Calculated properties

According to HSEsol, Ca2ScBiO6 (R-3) has a calculated energy band gap of 3.96 eV.
According to PBEsol, orthorhombic HfMn₂Ga₄ (Immm, #71) has an E_f of -0.13 eV atom⁻¹.
According to r2SCAN, Ag6PNbS8 (P-4m2) has an E_f of -0.36 eV atom⁻¹.
At the PBEsol level, monoclinic Pb₃Ge₅Se₂Te₆ (Cm, #8) (-1% uniaxial strain along [100]) (remark: doubtful: the gap is so narrow that the bands may be inverted) shows a me* of 0.18 m₀.
At the r2SCAN level, LaNiGe (P63/mmc) shows an atomic volume of 21.2 Å³ per atom.
At the PBEsol level, trigonal Sr₂MgSe₃ (P-3m1, #164) shows a bulk modulus B0 of 51 GPa.
At the WC level, monoclinic chromium ditelluride (CrTe₂) (C2/m, #12) (spins parallel) shows a density of states within about 0.4 eV of the Fermi energy of 0.499 states/eV per atom, a spin polarization around the Fermi energy of 47.89 % and a maximum local spin moment of 2.644 Bohr magnetons.
At the TASK level, trigonal YLuAl₂O₆ (P-3m1, #164) (+2% uniaxial strain along [1-100], other dimensions held) shows an orientationally averaged effective hole mass (harmonic average) of 1.409 m₀.
At the SevenNet-0 (machine-learned potential) level, Fe6GaMg (P4/mmm) shows a lowest zone-centre optic mode frequency (negative when imaginary) of -69.59 cm-1.
According to r2SCAN+D3(BJ), orthorhombic silicon diselenide (SiSe₂) (Ibam, #72) (+1.5% uniaxial strain along [100]) (remark: doubtful: it relaxed to a cell whose proportions differ from the given one's by over 8%) has a calculated energy band gap of 2.07 eV. In the lab, unstrained SiSe2 (phase not stated) shows a band gap of 2.4 eV.
According to AM05, Al4N3P (Amm2) has a density of states within about 0.2 eV of the Fermi energy of 0.058 states/eV per atom.
At the PBEsol level, trigonal Co₂NiAg₃ (P3m1, #156) (+1% biaxial strain in the (0001) plane) shows an a-axis length of 2.713 Å, a unit-cell parameter c of 13.07 Å, a volumetric mass density of 9.971 g/cm³, a nearest-neighbor distance averaged over all atoms of 2.593 Å, a minimum first-shell coordination distance d_min of Ni of 2.380 Å and a longest Ni–X distance (X = first-shell neighbor) of 2.713 Å.
According to SCAN+rVV10, trigonal PbMg₂Se₂Te (P3m1, #156) has an atomic volume of 24.8 Å³ per atom.
At the rVV10 level, monoclinic C₂H₅O₃Re (P2₁/c, #14) (at 1.5 GPa) shows a calculated min. direct gap of 3.486 eV.
According to HSE06, In2AlGaP2As2 (P1) has an atomic volume of 24.2 Å³ per atom.
According to MVS, α-Al₄SiC₄ (-2% uniaxial strain along [0001]) has a calculated energy band gap of 1.62 eV. In the lab, unstrained Al4SiC4 (hexagonal, P63mc) shows a band gap of 2.4 eV (single crystal, UV-Vis-NIR transmittance).